cobalt nickel silicide (CoNiSi) in F$\bar{4}$3m | MACE-MPA-0 (machine-learned potential) | energy of formation: 0.0 eV per atom
Zr$_{2}$Pt$_{3}$S$_{2}$Se$_{8}$ in P$\bar{3}$m1 | LDA | density of states within about 0.4 eV of the Fermi level: 0.209 states/eV per atom
Hg3Zn3SeTe5 in P3m1 | Stillinger-Weber (force field) | elastic constant C44: 15.83 GPa | Poisson's ratio (Hill average): 0.341 | longitudinal speed of sound in a polycrystal: 3.200 km/s | transverse speed of sound in a polycrystal: 1.573 km/s | elastic Debye temperature: 169.6 K
chromium niobium molybdenum nitride (Cr$_{2}$NbMoN$_{4}$) in P3m1, +0.5% isotropic strain within the (0001) plane | PBEsol | volume: 9 Å³ per atom
Ge$_{3}$Si$_{5}$ in Pmm2, +3% isotropic strain within the (001) plane | PBEsol | energy relative to the unstrained cell: 17.05 meV/atom | mean in-plane stress, positive in tension: 4.086 GPa
rubidium zinc arsenide (RbZn$_{4}$As$_{3}$) in P4/mmm | HSE06 | calculated smallest direct gap: 0.715 eV [experiment: band gap = 0.58 eV (polycrystal, Arrhenius fit of intrinsic resistivity above 595 K)]
hafnium vanadium gold silicide (HfV$_{2}$Au$_{4}$Si$_{4}$) in Immm | PBE | net moment: 0.0 μB per atom
gallium indium phosphide (Ga$_{2}$In$_{3}$P$_{5}$) in Imm2 | MACE-MPA-0 (machine-learned potential) | lowest optical phonon at the zone centre (negative if imaginary): 61.94 cm⁻¹
SnSiO$_{4}$ in P2, with the lattice vectors of TiSiO$_{4}$ | PBE | calculated band gap: 2.8 eV
Hf3ZrSe8, sheet | PBEsol | mean electron mass: 0.32 electron masses
manganese silver aluminum carbide (Mn$_{6}$AgAlC$_{2}$) in P4/mmm | PET-OMat-S (machine-learned potential) (remark: without LO-TO splitting) | top optical phonon: 670 cm⁻¹
rutile TiO$_{2}$ in P4$_{2}$/mnm | GW (G0W0 from LDA) | calculated band gap: 3.2 eV [experiment: band gap = 3.1 eV (rutile, bulk)]
ZrP$_{2}$S$_{6}$ in Fdd2, -1.2% isotropic strain within the (100) plane | PBEsol (remark: doubtful) | mean electron mass: 1.94 electron masses
WMoS$_{2}$Te$_{2}$, two-dimensional structure, ε$_{biax}$ = +1.2% in plane | r²SCAN (remark: doubtful) | hole mass (harmonic mean over directions): 0.486 m_e
FeAsO$_{4}$ in Cmcm | PBEsol | largest spin moment on one atom: 3.698 μB [experiment: FeAsO4 (P21/c): ordered moment = 4.01 μB (for Fe, 4.2 K, time-of-flight neutron powder diffraction)]
InAl$_{3}$P$_{2}$As$_{2}$ in Pmm2, -0.8% strain applied along the [100] axis | GFN1-xTB (tight binding) | energy relative to the unstrained cell: 0.319 meV/atom | uniaxial stress, positive in tension: -0.586 GPa
intermetallic Au$_{7}$Ag$_{3}$Sn$_{2}$Bi$_{3}$ in P3m1, at 4.5 GPa | PBE | lattice constant a: 4.574 Å | lattice constant c: 18.66 Å | density: 12.61 g/cm³ | mean distance to the nearest neighbour: 2.822 Å | shortest distance from Sn to its first shell of neighbours: 2.781 Å | longest distance from Sn to its first shell of neighbours: 3.251 Å
intermetallic Ta$_{3}$Cu in Pm$\bar{3}$m | EAM (force field) (remark: without LO-TO splitting) | top optical phonon: 199 cm⁻¹
Pt3Au in Pm-3m | PBE (remark: doubtful) | mean Fermi velocity: 3.482 10⁵ m/s
PdPtSe2S2, sheet, +2.25% uniaxial strain along a shortest lattice vector | PET-OMAD-S+D3(BJ) (machine-learned potential) | energy relative to the unstrained cell: 4.615 meV/atom | uniaxial stress, positive in tension: 1.278 N/m
tin zinc sulfide (SnZnS$_{2}$) in R3m, +2.4% isotropic strain within the (0001) plane | HSE06@PBE | calculated smallest direct gap: 1.314 eV
hafnium niobium titanium silicide (HfNb$_{2}$TiSi$_{8}$) in Cm | PBEsol | calculated band gap: 0.0 eV
CdMgSSe in P3m1 | PBEsol | elastic constant C33: 82.84 GPa | elastic constant C44: 13.81 GPa | Poisson's ratio (Hill average): 0.368 | longitudinal speed of sound in a polycrystal: 4.322 km/s | transverse speed of sound in a polycrystal: 1.972 km/s | elastic Debye temperature: 225.2 K
cadmium telluride (CdTe), +1.5% isotropic strain within the (001) plane | HSE06@PBE | calculated band gap: 1.2 eV [experiment: unstrained CdTe (F-43m): band gap = 1.49 eV (300 K)]
AlBN$_{2}$ in Pmc2$_{1}$, ε = +3% along [100], all other strain components zero | LDA | energy relative to the unstrained cell: 10.78 meV/atom | uniaxial stress, positive in tension: 14.19 GPa
Re$_{2}$SeTe$_{3}$ in P2$_{1}$/m | r²SCAN+D3(BJ) | density: 9.495 g/cm³ | mean distance to the nearest neighbour: 2.599 Å | lattice constant a: 6.217 Å | lattice constant b: 3.407 Å | lattice constant c: 13.91 Å | β of the conventional cell: 98.10 °
MgZnO2 in R3m, -2.25% biaxial strain in the (10-10) plane, other dimensions held | PBEsol (remark: doubtful) | hole mass (harmonic mean over directions): 0.739 m_e
ScInSi$_{2}$O$_{7}$ in C2, at 12 GPa | PBEsol | lattice constant a: 6.475 Å | lattice constant b: 8.273 Å | lattice constant c: 4.630 Å | density: 4.483 g/cm³ | mean distance to the nearest neighbour: 1.702 Å | shortest distance from Sc to its first shell of neighbours: 2.032 Å
Sn$_{2}$GeSe$_{6}$ in C2/m, -2.4% isotropic strain within the (001) plane | PBE+D3(BJ) | longest distance from Ge to its first shell of neighbours: 2.609 Å | strain normal to the (001) plane: 1.897 %
CrGaS$_{2}$Cl$_{2}$ in Pmm2 | HSEsol | largest spin moment on one atom: 3.050 μB
copper cadmium zinc oxide (Cu$_{2}$CdZnO$_{4}$) in Pm | r²SCAN | volume: 13 Å³ per atom
Sn$_{4}$S$_{7}$Se in R3m | MACE-MPA-0 (machine-learned potential) | elastic constant C44: 22.37 GPa